Task: estimate the DFT-PBEsol result for ZrO$_2$ (zirconium dioxide) (#62).
Answer: cell length a 6.495 Å, cell parameter along the b axis 4.006 Å and cell parameter along the c axis 9.685 Å

As measured, Se (P3121) has a = 4.366, c = 4.954 Å (powder, X-ray diffraction reference card).
Q: What does DFT-PBEsol give for Se (selenium) (#152)?
A: The cell length a is 4.029 Å and the cell parameter along the c axis is 5.132 Å.

Task: estimate the DFT-PBE result for ordered Ge$_{0.5}$Si$_{0.5}$O$_2$ (#5).
Answer: cell length a 7.035 Å, cell parameter along the b axis 7.960 Å, cell parameter along the c axis 7.068 Å, mass density 2.829 g/cm3, average nearest-neighbor distance ⟨d$_{NN}$⟩ 1.662 Å and conventional-cell β 102.3 deg

Task: estimate the DFT-PBE result for Ba2 Nb1 O6 Zr1 (#225).
Answer: cell length a 8.356 Å

Q: What does DFT-PBEsol give for ordered Si$_{0.875}$Ge$_{0.125}$ (#8)?
A: The cell length a is 14.36 Å, the cell parameter along the b axis is 3.853 Å and the cell parameter along the c axis is 6.672 Å.

Task: estimate the DFT-PBEsol result for InGa3P2As2 (Cm).
Answer: cell length a 13.25 Å, cell parameter along the b axis 3.997 Å, cell parameter along the c axis 6.939 Å, mass density 4.915 g/cm3, average nearest-neighbor distance ⟨d$_{NN}$⟩ 2.399 Å and conventional-cell β 99.94 deg

Task: estimate the DFT-PBEsol result for C1 Ge2 Si3 (#119).
Answer: cell length a 3.621 Å, cell parameter along the c axis 15.66 Å, mass density 3.906 g/cm3, average nearest-neighbor distance ⟨d$_{NN}$⟩ 2.191 Å and minimum atomic pair distance r$_{min}$ 2.054 Å

Task: estimate the DFT-PBEsol result for Bi substituting for Cr in Ti3CrN4 (Pm-3m) (1 in 4).
Answer: cell length a 4.249 Å, average bond length at the dopant site (6 nearest neighbors) 2.267 Å and relative change in volume per atom 5.319 %

Task: estimate the DFT-PBE result for a B atom occupying a Ge lattice site (BGe) (site 2 of 2) in Bi1 Ge2 Sb3 Te8 (#1) (1 in 4).
Answer: cell length a 4.406 Å, cell parameter along the b axis 7.497 Å, cell parameter along the c axis 13.92 Å, average bond length at the dopant site (6 nearest neighbors) 3.067 Å and relative change in volume per atom 2.532 %

Q: What does DFT (r2SCAN) give for Cu1 In1 S1 Te1 (#160)?
A: The cell length a is 4.207 Å and the cell parameter along the c axis is 20.28 Å.

Q: What does DFT-PBE give for a Si atom occupying an As lattice site (SiAs) (site 1 of 2) in As2 H4 Mg1 O8 (#2) (1 in 4)?
A: The cell length a is 5.507 Å, the cell parameter along the b axis is 8.537 Å, the cell parameter along the c axis is 8.988 Å, the average bond length at the dopant site (4 nearest neighbors) is 1.639 Å and the relative change in volume per atom is 2.448 %.

In experiments on Cs2TiCl6 (Fm-3m), a = 10.24 Å.
Q: What does DFT-PBEsol give for vacancy-ordered double perovskite cesium hexachlorotitanate?
A: The cell length a is 10.18 Å.

Q: What does DFT-PBE give for a S atom occupying a Br lattice site (SBr) in ordered Cs$_{0.25}$K$_{0.75}$Br (#229) (1 in 16)?
A: The cell length a is 8.274 Å, the average bond length at the dopant site (8 nearest neighbors) is 3.538 Å and the relative change in volume per atom is -0.622 %.

Measurements on NbP (I41md) find a = 3.335, c = 11.379 Å (non-centrosymmetric tetragonal, 300 K, powder XRD) and a density of 6.5 g/cm³ (tetragonal, 298 K).
Task: estimate the DFT-PBEsol result for NbP (I41md).
Answer: cell length a 3.317 Å, cell parameter along the c axis 11.30 Å, mass density 6.617 g/cm3, average nearest-neighbor distance ⟨d$_{NN}$⟩ 2.518 Å and minimum atomic pair distance r$_{min}$ 2.518 Å

Q: What does DFT-PBEsol give for a Bi atom occupying a Se lattice site (BiSe) (site 1 of 2) in Cd3 S2 Se1 (#8) (25% Bi)?
A: The cell length a is 15.61 Å, the cell parameter along the b axis is 4.126 Å, the cell parameter along the c axis is 10.19 Å, the average bond length at the dopant site (4 nearest neighbors) is 2.802 Å and the relative change in volume per atom is 2.041 %.

In the lab, LiMgAs (F-43m) shows a = 6.181 Å (MgAgAs type).
Q: What does DFT (r2SCAN) give for LiMgAs (F-43m)?
A: The cell length a is 6.157 Å.